DFT-PBE predicts that HfNiSi2 [Pmn21, no. 31] has a D(E) averaged from about 0.2 eV below to about 0.2 eV above E_F of 0.293 states/eV per atom.

DFT-PBE gives D019 Fe3Ge a D(E) averaged from about 0.2 eV below to about 0.2 eV above E_F of 0.640 states/eV per atom, a spin polarisation near the Fermi level of -26.96 % and a maximum site-projected spin moment of 2.171 Bohr magnetons. Experiment gives it an ordered moment of 2 μB (hexagonal kagome, Mn3Sn type, for Fe).

DFT-r2SCAN gives Ni (-1.5% biaxial strain in the (111) plane, other dimensions held) a D(E) averaged from about 0.2 eV below to about 0.2 eV above E_F of 1.232 states/eV per atom, a mean Fermi velocity ⟨v_F⟩ of 3.546 10⁵ m/s, a spin polarisation near the Fermi level of -77.05 % and a maximum site-projected spin moment of 0.710 Bohr magnetons. As measured, unstrained Ni (Fm-3m) has an ordered moment of 0.6 μB (for Ni, reduced to saturation at 0 K).

WC gives Ba2TiRuO6 [P4/mmm, no. 123] (-0.5% biaxial strain in the (001) plane) a D(E) averaged from about 0.2 eV below to about 0.2 eV above E_F of 0.388 states/eV per atom.

optB86b-vdW predicts that PtNi2 [Immm, no. 71] has a D(E) averaged from about 0.2 eV below to about 0.2 eV above E_F of 1.508 states/eV per atom, a mean Fermi velocity ⟨v_F⟩ of 2.672 10⁵ m/s, a spin polarisation near the Fermi level of -66.38 % and a maximum site-projected spin moment of 0.668 Bohr magnetons.

DFT (LDA) gives Ga2SSe2 [P3m1] (at 3 GPa) a D(E) averaged from about 0.2 eV below to about 0.2 eV above E_F of 0.287 states/eV per atom.

DFT-PBE gives an ultrathin sheet of WMo2ReS8 (-2.4% biaxial strain in its plane) a D(E) averaged from about 0.2 eV below to about 0.2 eV above E_F of 0.450 states/eV per atom, a strain energy per atom of 13.66 meV per atom and an average in-plane stress (tensile positive) of -3.029 N/m.

DFT-PBEsol gives Ti2Ag [I4/mmm, no. 139] a D(E) averaged from about 0.2 eV below to about 0.2 eV above E_F of 0.702 states/eV per atom and a mean Fermi velocity ⟨v_F⟩ of 3.381 10⁵ m/s.

DFT-PBEsol predicts that MoRu3 [Imm2, no. 44] (+1.5% uniaxial strain along [001]) has a D(E) averaged from about 0.2 eV below to about 0.2 eV above E_F of 0.847 states/eV per atom, a mean Fermi velocity ⟨v_F⟩ of 4.916 10⁵ m/s, a strain energy per atom of 4.161 meV per atom and a uniaxial stress σ (positive in tension) of 6.492 GPa.

LAK predicts that Cu2TlSe2 [I4/mmm] (+3% uniaxial strain along [100]) has a D(E) averaged from about 0.2 eV below to about 0.2 eV above E_F of 0.507 states/eV per atom.

DFT-PBEsol predicts that SrBi [Cmcm, no. 63] has a D(E) averaged from about 0.2 eV below to about 0.2 eV above E_F of 0.748 states/eV per atom and a mean Fermi velocity ⟨v_F⟩ of 4.192 10⁵ m/s.

DFT-PBEsol gives ordered K0.25Na0.75In0.5Al0.5 [P-4m2, no. 115] (+1% uniaxial strain along [110]) a D(E) averaged from about 0.2 eV below to about 0.2 eV above E_F of 0.200 states/eV per atom, a strain energy per atom of 0.201 meV per atom and a uniaxial stress σ (positive in tension) of 0.356 GPa.

DFT (LDA) predicts that rutile NbO2 [P42/mnm] has a D(E) averaged from about 0.2 eV below to about 0.2 eV above E_F of 0.520 states/eV per atom.

DFT-PBE predicts that AlCu [Pmmn, no. 59] has a D(E) averaged from about 0.2 eV below to about 0.2 eV above E_F of 0.252 states/eV per atom.

DFT-r2SCAN gives MnCoPdNi [Pmmm, no. 47] (-2% biaxial strain in the (100) plane) a D(E) averaged from about 0.2 eV below to about 0.2 eV above E_F of 0.509 states/eV per atom, a mean Fermi velocity ⟨v_F⟩ of 4.818 10⁵ m/s, a spin polarisation near the Fermi level of -44.95 % and a maximum site-projected spin moment of 3.753 Bohr magnetons.

rev-vdW-DF2 gives Ge2Ga2Te5 [P-3m1, no. 164] (+2% biaxial strain in the (0001) plane) (remark: doubtful) a D(E) averaged from about 0.2 eV below to about 0.2 eV above E_F of 0.388 states/eV per atom and a strain energy per atom of 4.651 meV per atom.

DFT-PBE predicts that PbAl2SnO6 [P4/mmm] (on the lattice of PbRu2SnO6) has a D(E) averaged from about 0.2 eV below to about 0.2 eV above E_F of 0.479 states/eV per atom.

DFT-PBEsol predicts that Hf3P2S3 [P-62m] (-0.5% biaxial strain in the (0001) plane) has a D(E) averaged from about 0.2 eV below to about 0.2 eV above E_F of 0.160 states/eV per atom.

rev-vdW-DF2 predicts that Nb4Se3 [R-3m, no. 166] (on the lattice of Bi4Se3) has a D(E) averaged from about 0.2 eV below to about 0.2 eV above E_F of 0.526 states/eV per atom.

vdW-DF-cx gives AuGa3 [Pm-3n, no. 223] (at 10 GPa) (remark: doubtful) a D(E) averaged from about 0.2 eV below to about 0.2 eV above E_F of 0.371 states/eV per atom.

WC predicts that ordered NiGe0.5Si0.5 [Pmm2, no. 25] (+2% uniaxial strain along [100], other dimensions held) has a D(E) averaged from about 0.2 eV below to about 0.2 eV above E_F of 0.317 states/eV per atom and a mean Fermi velocity ⟨v_F⟩ of 5.822 10⁵ m/s.

DFT (LDA) gives TaNbCr3Mn [R3m] a D(E) averaged from about 0.2 eV below to about 0.2 eV above E_F of 1.410 states/eV per atom.

DFT-PBE gives HfTa2C3 [P-3m1, no. 164] a D(E) averaged from about 0.2 eV below to about 0.2 eV above E_F of 0.279 states/eV per atom.

DFT-r2SCAN gives WSO6 [P4/mmm] a D(E) averaged from about 0.2 eV below to about 0.2 eV above E_F of 0.349 states/eV per atom.

DFT-r2SCAN gives WVN2 [Imm2, no. 44] a D(E) averaged from about 0.2 eV below to about 0.2 eV above E_F of 0.491 states/eV per atom and a mean Fermi velocity ⟨v_F⟩ of 4.089 10⁵ m/s.

DFT (LDA) predicts that LiPbTiH6 [F-43m] has a D(E) averaged from about 0.2 eV below to about 0.2 eV above E_F of 0.442 states/eV per atom and a maximum site-projected spin moment of 0.051 Bohr magnetons.

DFT-PBEsol gives TiCrN2 [R-3m] (at 3 GPa) a D(E) averaged from about 0.2 eV below to about 0.2 eV above E_F of 0.314 states/eV per atom, a mean Fermi velocity ⟨v_F⟩ of 4.917 10⁵ m/s, a spin polarisation near the Fermi level of -34.87 % and a maximum site-projected spin moment of 2.162 Bohr magnetons.

DFT-PBEsol predicts that ordered Ba0.5Sr0.5CuO2 [Amm2, no. 38] (+0.8% uniaxial strain along [100]) has a D(E) averaged from about 0.2 eV below to about 0.2 eV above E_F of 0.183 states/eV per atom.

DFT-r2SCAN gives ordered Ta0.5Nb1.5Se3 [Pm, no. 6] (+2% biaxial strain in the (001) plane) a D(E) averaged from about 0.2 eV below to about 0.2 eV above E_F of 0.436 states/eV per atom.

rSCAN gives ordered Zr0.25Ti0.75Si0.75Ge0.25 [Pm, no. 6] a D(E) averaged from about 0.2 eV below to about 0.2 eV above E_F of 0.362 states/eV per atom.

DFT-PBE gives a sheet of WVS2Te2 (-1.5% biaxial strain in its plane) a D(E) averaged from about 0.2 eV below to about 0.2 eV above E_F of 0.590 states/eV per atom, a spin polarisation near the Fermi level of -30.11 %, a maximum site-projected spin moment of 0.359 Bohr magnetons, a strain energy per atom of 6.034 meV per atom and an average in-plane stress (tensile positive) of -1.877 N/m.

PW91 gives WTi3Si4 [Pm, no. 6] (-0.5% uniaxial strain along [100]) a D(E) averaged from about 0.2 eV below to about 0.2 eV above E_F of 0.564 states/eV per atom.